{"formula": "tetragonal Ba₂HfTaO₆", "sg": "No. 123", "case": "-1.2% strain applied along the [001] axis", "xc": "PBE", "volume per atom [Å³ per atom]": 14}
{"formula": "cubic WNb", "sg": "No. 221", "case": "4 GPa", "xc": "PET-MAD-S 1.6 (machine-learned potential)", "volume per atom [Å³ per atom]": 17}
{"formula": "CdIn2Se4", "sg": "Aem2", "xc": "PBEsol", "volume per atom [Å³ per atom]": 28}
{"formula": "InBN2", "sg": "P-6m2", "xc": "r2SCAN+rVV10", "volume per atom [Å³ per atom]": 14}
{"formula": "trigonal Ni₂Cu", "sg": "No. 164", "xc": "MACE-MPA-0 (machine-learned potential)", "volume per atom [Å³ per atom]": 11}
{"formula": "rhombohedral LaNiO₃", "xc": "PBEsol", "volume per atom [Å³ per atom]": 11, "measured": "volume 11.30 Å³/atom (diffraction)"}
{"formula": "monoclinic GeCSe₄", "sg": "No. 12", "case": "1.5 GPa", "xc": "PET-OMat-S (machine-learned potential)", "volume per atom [Å³ per atom]": 26}
{"formula": "antifluorite K2O", "sg": "Fm-3m", "xc": "PBE", "volume per atom [Å³ per atom]": 22, "measured": "volume 22.22 Å³/atom (diffraction)"}
{"formula": "hexagonal ZrWN₂", "sg": "No. 174", "case": "-1.5% isotropic strain within the (101̄0) plane", "xc": "AM05", "volume per atom [Å³ per atom]": 11}
{"formula": "monoclinic NaLaScNbO₆", "sg": "No. 12", "xc": "PET-OMAD-S+D3(BJ) (machine-learned potential)", "volume per atom [Å³ per atom]": 12}
{"formula": "cubic GaSb", "sg": "No. 221", "xc": "PET-MAD-S 1.6 (machine-learned potential)", "volume per atom [Å³ per atom]": 23}
{"formula": "tetragonal In₂GaBAs₄", "sg": "No. 82", "case": "-1% isotropic strain within the (100) plane", "xc": "PET-OMat-S (machine-learned potential)", "volume per atom [Å³ per atom]": 23}